orthorhombic plutonium (Fddd) by HSE -> volume 16.9 Å³/atom; vs lab value: Pu (P21/m): volume = 20.04 Å³/atom (diffraction)